Computed values

YGa6Al in #123 | DFT (r2SCAN) | a-axis length 6.122 angstrom | lattice parameter c 3.925 angstrom
CoCu7 in #123, substitutional zinc on the cobalt site (Zn_Co), 1/4 substitution | DFT (r2SCAN) | electronic density of states near the Fermi level (within about 0.4 eV) 0.333 states/eV per atom | DOS spin polarization near EF -14.17 % | total magnetization of the cell 5.122 Bohr magnetons | highest spin magnetic moment among all atomic sites 1.820 Bohr magnetons
Hf4TiSSe9, neutral Hf vacancy (site 1 of 4) in a sheet, 30-atom cell | rSCAN (remark: doubtful) | electron work function 6.11 eV
YSc6InN8 in #12, substitutional carbon on the nitrogen site (C_N) (next to 4 Sc and 2 Y), 1/16 substitution | DFT-PBEsol (remark: doubtful) | substitution energy 4.11 eV
2H-ScCuO2 in P63/mmc, Si substituting for O, 1 in 16 | hybrid DFT (HSE06) (remark: doubtful: it includes the strain energy of another functional's geometry) | substitution energy 8.19 eV
PdTeI2, 2D form | rSCAN | EA 5.51 eV
HfSnS2Se2 in #12, substitutional chlorine on the sulfur site (Cl_S) (next to 3 Sn), 1/8 substitution | HSE06+D3(BJ) | calculated width of the largest electronic gap close to EF 1.169 eV | calculated energy separation between the highest filled and lowest empty states 0.000 eV
SrCa3O4 in #221, substitutional barium on the strontium site (Ba_Sr), 1/8 substitution | optB88-vdW | calculated width of the largest electronic gap close to EF 2.945 eV | calculated energy separation between the highest filled and lowest empty states 2.945 eV
CoPS in #14, (100) surface, 10.7 Å thin film | r2SCAN+rVV10 | IP 5.31 eV
In4AlP4As in #119, (100) surface, 8.3 Å thin film | DFT (r2SCAN) | EA 3.88 eV
4Hb-TaSe2, substitutional vanadium on the tantalum site (site 2 of 2), dopant: V, 25% | r2SCAN+D3(BJ) (remark: doubtful) | electronic density of states near the Fermi level (within about 0.4 eV) 0.417 states/eV per atom | DOS spin polarization near EF 18.98 % | total magnetization of the cell 0.387 Bohr magnetons
Nb4Co3 in P6/mmm | hybrid DFT (HSE06) | electronic density of states near the Fermi level (within about 0.4 eV) 0.617 states/eV per atom
Hf2Zr4TiN7 in Cm, neutral N vacancy (site 4 of 7), 42-atom cell, from the pure elements | BEEF-vdW (remark: doubtful: it includes the strain energy of another functional's geometry) | formation energy E_f 2.70 eV
Ca3BPO3 in #194, substitutional aluminum on the boron site (Al_B), 1/6 substitution | AM05 | calculated width of the largest electronic gap close to EF 2.102 eV | calculated energy separation between the highest filled and lowest empty states 2.102 eV
AsSeCl in P21/m | MACE-MPA-0+D3(BJ) (machine-learned potential) | lowest zone-centre optic mode frequency (negative when imaginary) 52.82 cm⁻¹
YInGeS4 in P21, neutral Y-on-In antisite, 28-atom cell, from the pure elements | DFT (r2SCAN) (remark: doubtful: it includes the strain energy of another functional's geometry) | formation energy E_f -2.66 eV
RbNa2AuO2 in #58, (001) surface, 10.1 Å thin film | r2SCAN+SOC | EA 1.80 eV
GdPd2Ga2Si in #65 | hybrid DFT (HSE06) | atomic volume 17.1 Å³ per atom
Ru9Ir7 in P3m1, Au substituting for Ru (site 8 of 9), 11.1% Au | DFT-PBEsol | electronic density of states near the Fermi level (within about 0.4 eV) 0.900 states/eV per atom
CdI2-type TiTe2, 2D form, 3 monolayers | r2SCAN+rVV10 | calculated band gap 0.00 eV [experiment: bulk TiTe2 (P-3m1): band gap = 0 eV (metallic, no gap)]
chalcopyrite AgInS2 | BEEF-vdW | atomic volume 25.9 Å³ per atom [experiment: volume = 24.16 Å³/atom (diffraction)]
CaGeP2O8 in #15, substitutional silicon on the germanium site (Si_Ge), 1/4 substitution | DD-r2SCANH | calculated width of the largest electronic gap close to EF 8.902 eV | calculated energy separation between the highest filled and lowest empty states 8.902 eV
La2PdZn in #11, neutral palladium vacancy (V_Pd), cell size N_atoms = 32 | DFT (r2SCAN) | electronic density of states near the Fermi level (within about 0.4 eV) 0.961 states/eV per atom
GaAl4As2Sb3 in #8, substitutional phosphorus on the antimony site (P_Sb) (next to 4 Al), 1/18 substitution | DD-RSH-CAM | calculated width of the largest electronic gap close to EF 1.377 eV | calculated energy separation between the highest filled and lowest empty states 1.377 eV